Computed values

| formula | space group | case | method | remark | result | measured |
|---|---|---|---|---|---|---|
| SbBN₂ | Amm2 | on the lattice of AlBN2 | rev-vdW-DF2 | - | density of states within about 0.2 eV of the Fermi level 0.516 states/eV per atom; mean Fermi velocity 4.754 10⁵ m/s | - |
| Mo | - | +0.8% biaxial strain in the (001) plane | MEAM (force field) | - | energy relative to the unstrained cell 3.209 meV/atom; mean in-plane stress, positive in tension 4.065 GPa | - |
| weberite-type Y₃TaO₇ | C222₁ | +1.5% biaxial strain in the (001) plane | PBEsol | - | volume 13.4 Å³/atom | unstrained Y3TaO7 (C2221): volume 13.17 Å³/atom (diffraction) |
| H4MgCdO4 | - | sheet, +1% biaxial strain in its plane | PBEsol | - | ionization energy 4.15 eV | - |
| Ga₂Al₃BN₆ | P3m1 | - | PBE | - | density 4.245 g/cm³; mean distance to the nearest neighbour 1.830 Å; lattice constant a 3.078 Å; lattice constant c 15.03 Å; mean distance from the Ga site to its 4 nearest neighbours 1.932 Å | - |
| GeAs₂S₂Te₂ | Cm | - | r2SCAN | - | volume 28.0 Å³/atom | - |
| HfNbSe₄ | - | 2D sheet, -0.5% uniaxial strain in its plane, at right angles to a shortest lattice vector | PBEsol | doubtful | density of states within about 0.2 eV of the Fermi level 0.428 states/eV per atom | - |
| CdZnS₂ | P3m1 | - | LDA | - | lowest optical phonon at the zone centre (negative if imaginary) 52.55 cm⁻¹ | - |